EAM (force field) run on hcp Pt in P63/mmc, +4.5% biaxial strain in the (0001) plane (remark: without LO-TO splitting) finished: maximum zone-center phonon frequency (no LO-TO splitting) = 142 cm-1
LDA run on Ga2InPAs2 in Imm2, -3% biaxial strain parallel to (001) finished: hole conductivity effective mass (directional harmonic mean) = 0.075 m0, ΔE vs. the undeformed cell = 15.23 meV atom⁻¹, mean in-plane normal stress in the tension-positive convention = -3.629 GPa
PBE+D3 run on HgZnH3F in Amm2 finished: calculated band-gap energy = 1.44 eV
MS2 run on VTiZrSi3 in Amm2, under +2.25% shear between [001] and [010] finished: average DOS within approximately ±0.2 eV of the Fermi level = 0.412 states/eV per atom
PBEsol run on ordered Hf0.5Zr0.5O2 in Pmmn, +1.5% (001) biaxial strain, out-of-plane dimension fixed finished: calculated lowest direct band-gap energy E_dir = 4.005 eV
RPBE run on VS2, isolated sheet, in-plane uniaxial ε = -3%, ⊥ shortest lattice translation finished: magnetic moment per atom = 0.31 μB per atom
PBEsol run on ordered NiGe0.125Si0.875 in Pm, uniaxially strained by +3.6% along [001] (remark: doubtful: it includes the strain energy of another functional's geometry) finished: ΔE vs. the undeformed cell = 10.26 meV atom⁻¹
PBE run on InAlO3 in P63/mmc finished: frequency of the lowest Γ-point optical mode (negative values denote imaginary frequencies) = 90.45 cm-1
PBEsol run on Heusler SnCo2Ti finished: magnetic moment per atom = 0.50 μB per atom; vs lab value: saturation moment per atom = 0.4925 μB (L2_1 Heusler, 5 K, SQUID magnetometry)
HSE06 run on HfSeTe, isolated sheet, in-plane εxx = εyy = +2.4% finished: valence band maximum below the vacuum level = 5.33 eV
LDA run on TiVCSn in P3m1, cell parameters taken from GeVCSn finished: magnetic moment per atom = 0.72 μB per atom
HSE06@PBE run on Ga8Te3Se3S2 in Pm finished: calculated band-gap energy = 1.14 eV
PBE run on GeCSi6 in Pm, -3% biaxial strain parallel to (001) finished: cell length a = 5.918 Å, lattice parameter b = 3.553 Å, length of lattice vector c = 6.569 Å, density = 3.043 g/cm3, average nearest-neighbor distance = 2.137 Å, shortest Ge–neighbor distance in the first coordination shell = 2.076 Å
rev-vdW-DF2 run on InBN2 in P-6m2 finished: E_form = 1.15 eV atom⁻¹
PBEsol run on 6H-Ta2Ba4O9 in P63/m, +2.4% biaxial strain parallel to (0001) finished: ΔE vs. the undeformed cell = 9.015 meV atom⁻¹, mean in-plane normal stress in the tension-positive convention = 3.417 GPa
AM05 run on ordered Ta0.5Nb0.5C in P-6m2, +1.5% biaxial strain parallel to (10-10) finished: calculated band-gap energy = 0.00 eV